Simulation summary

BLYP run on rock-salt silver chloride finished: enthalpy of formation = -0.52 eV per atom; vs measured: formation enthalpy -127.1 kJ/mol (298 K)
PBE+D3(BJ) run on hexagonal cesium cadmium bromide (remark: doubtful: it includes the strain energy of another functional's geometry) finished: enthalpy of formation = -1.48 eV per atom; vs measured: formation enthalpy -743 kJ/mol (powder, 298.1 K, solution calorimetry)
PBE run on PdBrCl [P2/c], 2 + 2 superlattice (remark: doubtful: it includes the strain energy of another functional's geometry) finished: enthalpy of formation = -0.43 eV per atom
PBEsol run on LaYBr6 [#174] finished: enthalpy of formation = -2.11 eV per atom
PET-MAD-S 1.6 (machine-learned potential) run on TiSeTe [#156] finished: enthalpy of formation = -1.08 eV per atom
LDA run on B2CTe, two-dimensional (2D) nanosheet finished: enthalpy of formation = 0.83 eV per atom
MACE-MPA-0 (machine-learned potential) run on CoNiCu2 [#10], 1/1 superlattice finished: enthalpy of formation = 0.05 eV per atom
PBE run on C15 HfZn2 [Fd-3m] (remark: doubtful: it includes the strain energy of another functional's geometry) finished: enthalpy of formation = -0.19 eV per atom
PET-MAD-S 1.6 (machine-learned potential) run on LaYCF [R-3m], 4 + 4 superlattice finished: enthalpy of formation = -1.75 eV per atom
AM05 run on Fe2CoNiB4 [#6], 1/1 superlattice (remark: doubtful: it includes the strain energy of another functional's geometry) finished: enthalpy of formation = -0.43 eV per atom
r2SCAN+D3(BJ) run on SnSTe, two-dimensional (2D) nanosheet finished: enthalpy of formation = -0.18 eV per atom
PBEsol run on Ag2GaAlS4 [#82] finished: enthalpy of formation = -0.64 eV per atom